- K3Cu3Th2S7 (Cmcm, No. 63): revPBE atomic volume 25.2 Å3/atom [lab value: K3Cu3Th2S7 (Pbcn): volume = 23.32 Å³/atom (273 K, diffraction)]
- Al2SiO4(OH)2 (Pnma, No. 62): BEEF-vdW atomic volume 8.4 Å3/atom
- Ti3AlC2 MAX phase: r2SCAN+D3 atomic volume 12.5 Å3/atom
- Bi2ZnB2O7 (Pba2, No. 32): GGA-PBEsol atomic volume 12.1 Å3/atom [lab value: volume = 12.13 Å³/atom (293 K, diffraction)]